zinc-blende GaN [F-43m]
functional: GGA-PBE
orientationally averaged electronic relative permittivity ε_r,∞: 6.089
experiment: electronic permittivity = 5.35 (zinc blende, single crystal, 300 K)

3R-CuRhO2, +2.25% shear strain between [0001] and [1-100]
functional: GGA-PBEsol
remark: doubtful
orientationally averaged electronic relative permittivity ε_r,∞: 12.02
static refractive index n(0) averaged over directions: 3.467

InGaAlP3 [P3m1], +1% biaxial strain in the (0001) plane
functional: GGA-PBEsol
remark: doubtful
orientationally averaged electronic relative permittivity ε_r,∞: 10.15
static refractive index n(0) averaged over directions: 3.186

1T-HfS2 [P-3m1], +3% biaxial strain in the (0001) plane
functional: LDA
orientationally averaged electronic relative permittivity ε_r,∞: 8.920
static refractive index n(0) averaged over directions: 2.987
experiment: unstrained HfS2 (P-3m1): electronic permittivity = 6.2 (in the basal plane, infrared reflectivity), refractive index = 2.49

La2O3 [P6/mmm], +2% biaxial strain in the (0001) plane, other dimensions held
functional: LDA
orientationally averaged electronic relative permittivity ε_r,∞: 3.677
static refractive index n(0) averaged over directions: 1.917
experiment: unstrained La2O3 (P-3m1): electronic permittivity = 4 (refractive index squared); unstrained La2O3 (phase not stated): refractive index = 1.88 (at 525 nm, approximate, for 500-550 nm)

TiSiO4 [F-43m], at 1.5 GPa
functional: GGA-PBE
orientationally averaged electronic relative permittivity ε_r,∞: 2.574
static refractive index n(0) averaged over directions: 1.604
birefringence n_∥ − n_⊥ relative to the optic axis: 0.000

cubic SrTiO3
functional: GGA-PBE
orientationally averaged electronic relative permittivity ε_r,∞: 6.216
experiment: electronic permittivity = 5.2 (perovskite)

chalcopyrite MgSiSb2
functional: GGA-PBEsol
remark: doubtful
orientationally averaged electronic relative permittivity ε_r,∞: 13.39
static refractive index n(0) averaged over directions: 3.659

ZrSiC2 [P3m1], +1% uniaxial strain along [1-100]
functional: GGA-PBE
remark: doubtful
orientationally averaged electronic relative permittivity ε_r,∞: 16.06
static refractive index n(0) averaged over directions: 4.008

rock-salt BaS [Fm-3m]
functional: LDA
orientationally averaged electronic relative permittivity ε_r,∞: 5.139
static refractive index n(0) averaged over directions: 2.267
birefringence n_∥ − n_⊥ relative to the optic axis: 0.000
experiment: electronic permittivity = 4.64 (rock-salt), refractive index = 2.155 (at 589 nm, 298 K)

ordered Mg0.5Cd0.5Te [P3m1]
functional: LDA
remark: doubtful
orientationally averaged electronic relative permittivity ε_r,∞: 7.002
static refractive index n(0) averaged over directions: 2.646

zinc-blende AlN
functional: GGA-PBE
orientationally averaged electronic relative permittivity ε_r,∞: 4.624
static refractive index n(0) averaged over directions: 2.150
birefringence n_∥ − n_⊥ relative to the optic axis: 0.000
experiment: electronic permittivity = 4.2 (zinc blende); AlN (phase not stated): refractive index = 2.2 (single crystal, approximate, nearly constant over 400-600 nm)

ZnSiN2 [P3m1]
functional: PBE+D3(BJ)
remark: doubtful
orientationally averaged electronic relative permittivity ε_r,∞: 5.898
static refractive index n(0) averaged over directions: 2.429
experiment: ZnSiN2 (Pna21): refractive index = 2.18 (film, at 676.4 nm, in the basal plane, TM guided mode, assumed to be n_y)

rock-salt SrSe [Fm-3m]
functional: GGA-PBE
orientationally averaged electronic relative permittivity ε_r,∞: 5.169
static refractive index n(0) averaged over directions: 2.274
birefringence n_∥ − n_⊥ relative to the optic axis: 0.000
experiment: electronic permittivity = 4.24, refractive index = 2.22 (at 589 nm)

zinc-blende AlP
functional: r²SCAN
orientationally averaged electronic relative permittivity ε_r,∞: 7.324
static refractive index n(0) averaged over directions: 2.706
birefringence n_∥ − n_⊥ relative to the optic axis: 0.000
experiment: electronic permittivity = 7.54, refractive index = 3 (zincblende, 300 K)

In2AlGaP3As [Pmm2], at 3 GPa
functional: GGA-PBE
remark: doubtful
orientationally averaged electronic relative permittivity ε_r,∞: 10.50
static refractive index n(0) averaged over directions: 3.241

4H-SiC [P63mc]
functional: GGA-PBEsol
orientationally averaged electronic relative permittivity ε_r,∞: 7.221
experiment: electronic permittivity = 6.78 (4-layer polytype, along c, fit to measured refractive indices)

anatase HfO2
functional: GGA-PBEsol
orientationally averaged electronic relative permittivity ε_r,∞: 4.059
static refractive index n(0) averaged over directions: 2.015
birefringence n_∥ − n_⊥ relative to the optic axis: -0.020
experiment: HfO2 (phase not stated): electronic permittivity = 4 (from refractive index squared), refractive index = 1.95 (infrared)

ordered SnSe1.25S0.75 [Cm]
functional: LDA
remark: doubtful
orientationally averaged electronic relative permittivity ε_r,∞: 11.65
static refractive index n(0) averaged over directions: 3.413

AlBNP [P3m1], -3% biaxial strain in the (0001) plane
functional: GGA-PBEsol
remark: doubtful
orientationally averaged electronic relative permittivity ε_r,∞: 7.585
static refractive index n(0) averaged over directions: 2.754

Ti2Si3C5 [P3m1], at 20 GPa
functional: GGA-PBEsol
remark: doubtful
orientationally averaged electronic relative permittivity ε_r,∞: 11.84
static refractive index n(0) averaged over directions: 3.442

ordered Hf0.5Ti0.5O2 [I-4m2], at 5 GPa
functional: GGA-PBE
orientationally averaged electronic relative permittivity ε_r,∞: 5.369
static refractive index n(0) averaged over directions: 2.317
birefringence n_∥ − n_⊥ relative to the optic axis: -0.151
experiment: Hf0.5Ti0.5O2 (orthorhombic, Pbcn): refractive index = 2.2 (film, at 550 nm, annealed, XPS Hf:Ti 0.38:0.62)

K2Be2AsP [P-6m2]
functional: GGA-PBEsol
remark: doubtful
orientationally averaged electronic relative permittivity ε_r,∞: 6.755

ordered Ge0.5Si2.5N4 [I-4]
functional: r²SCAN
orientationally averaged electronic relative permittivity ε_r,∞: 4.486
static refractive index n(0) averaged over directions: 2.118
birefringence n_∥ − n_⊥ relative to the optic axis: 0.002

Rb2Ni3S4 [Fmmm], -0.75% uniaxial strain along [010]
functional: GGA-PBEsol
remark: doubtful
orientationally averaged electronic relative permittivity ε_r,∞: 7.277
static refractive index n(0) averaged over directions: 2.698

Al3PAsSb [Cm], +1.5% biaxial strain in the (001) plane
functional: GGA-PBEsol
remark: doubtful
orientationally averaged electronic relative permittivity ε_r,∞: 10.31

BiYO2Te [I4mm], +2.4% uniaxial strain along [100]
functional: PBE+D3(BJ)
remark: doubtful
orientationally averaged electronic relative permittivity ε_r,∞: 11.55

ordered Ga0.5Al0.5As [R3m]
functional: GGA-PBEsol
remark: doubtful
orientationally averaged electronic relative permittivity ε_r,∞: 11.80
static refractive index n(0) averaged over directions: 3.436

wurtzite BSb
functional: GGA-PBEsol
remark: doubtful
orientationally averaged electronic relative permittivity ε_r,∞: 11.06
static refractive index n(0) averaged over directions: 3.326

VCoSi [F-43m], +3% biaxial strain in the (001) plane, other dimensions held
functional: r²SCAN
remark: doubtful
orientationally averaged electronic relative permittivity ε_r,∞: 25.34
static refractive index n(0) averaged over directions: 5.034

AlBN2 [P3m1], +2.4% uniaxial strain along [0001], other dimensions held
functional: BLYP
orientationally averaged electronic relative permittivity ε_r,∞: 4.787
static refractive index n(0) averaged over directions: 2.188
birefringence n_∥ − n_⊥ relative to the optic axis: 0.030

In3AlP4 [R3m], -1% biaxial strain in the (0001) plane
functional: GGA-PBEsol
remark: doubtful
orientationally averaged electronic relative permittivity ε_r,∞: 10.33
static refractive index n(0) averaged over directions: 3.214